compound, symmetry, case, experimental value, theory, Néel temperature TN from a fit to the energies of magnetic orderings [K]
MnAl2O4 spinel, Fd-3m, transition: Néel, "Néel temperature = 40 K (by polarised neutron diffraction, on a polycrystal)", "r2SCAN+U fit to orders, Monte Carlo", 60